Simulation summary

tetragonal Au1 Ba5 Zn4 (space group P4/mmm, no. 123) (+1.5% uniaxial strain along [100], other dimensions held) was studied in r²SCAN, where its calculated energy band gap equals 0.00 eV.

monoclinic Ga1 S1 Te1 (space group P2_1/c, no. 14) was studied in GGA-PBEsol, where its atomic volume equals 23.5 Å³ per atom.

Within HSE, monoclinic As3 Hf8 Ni4 P1 (space group Cm, no. 8) is found to have a calculated energy band gap of 0.00 eV.

Within HSE, tetragonal As4 Ge2 Hg1 Mg1 (space group I-4, no. 82) is found to have an atomic volume of 24.9 Å³ per atom.

La2Ir3CuGa4 (space group P-4m2) (+1% biaxial strain in the (110) plane) was studied in optPBE-vdW, where its density of states within about 0.2 eV of the Fermi energy equals 0.712 states/eV per atom.

Within r²SCAN, tetragonal Ca1 In2 Pb1 (space group P4/mmm, no. 123) is found to have a Debye temperature (elastic) of 173.8 K.

Within HSE06+D3(BJ), monoclinic C4 F12 O5 Sb2 (space group C2/c, no. 15) (at 4 GPa) is found to have an atomic volume of 11.7 Å³ per atom. When C4 F12 O5 Sb2 (C2/c) at ambient pressure is measured, the volume is 14.76 Å³/atom (diffraction).

Within GFN1-xTB (tight binding), orthorhombic B6 N1 P5 (space group Pmm2, no. 25) (+3% biaxial strain in the (001) plane, other dimensions held) is found to have a calculated energy band gap of 1.45 eV.